orthorhombic antimony sulfide by r2SCAN+D4 -> average volume per atom 24.9 Å^3/atom [measured: volume = 24.37 Å³/atom (diffraction)]
cuprite (copper(I) oxide), ε_[111] = +1.5%, uniaxial by N12 -> average volume per atom 12.8 Å^3/atom [measured: unstrained Cu2O (Pn-3m): volume = 12.97 Å³/atom (diffraction)]
NaAlSe2 (space group C2/c, monoclinic), (001) in-plane biaxial strain of -1.6% by DFT-PBEsol -> average volume per atom 23.5 Å^3/atom
AgCuIn2S4 (space group I-4) by DFT (r2SCAN) -> average volume per atom 22.8 Å^3/atom
Ti3VGa2N2 (space group P3m1, trigonal) by DFT-PBEsol -> average volume per atom 12.3 Å^3/atom
In2Cu (space group C2/c, monoclinic) by DFT-PBEsol -> average volume per atom 19.7 Å^3/atom
Hg3As2BrCl (space group P1, triclinic) by r2SCAN+D3(BJ)-ATM+SOC -> average volume per atom 29.5 Å^3/atom
Cs2CuAuI6 (space group I4/mmm, tetragonal) by DFT (r2SCAN) -> average volume per atom 41.3 Å^3/atom
Sr4Cu2N (space group I4/mmm, tetragonal) by DFT-PBEsol -> average volume per atom 28.3 Å^3/atom
Mg2Pd3Zn (space group P4/mmm, tetragonal) by hybrid DFT (HSE06) -> average volume per atom 15.2 Å^3/atom
L21 TaFe2Al, pressurized to 8 GPa by EAM (force field) -> average volume per atom 12.9 Å^3/atom
BaRhCu2 (space group R-3m, rhombohedral) by DFT (LDA) -> average volume per atom 20.4 Å^3/atom